formula & symmetry & method & formation energy [eV per atom] & experiment \\
\hline
LiCl·H2O & Cmcm & r2SCAN+rVV10 & -1.51 & formation enthalpy -712.5 kJ/mol for LiH2ClO (powder, 298.15 K, National Bureau of Standards evaluation of thermochemical measurements) \\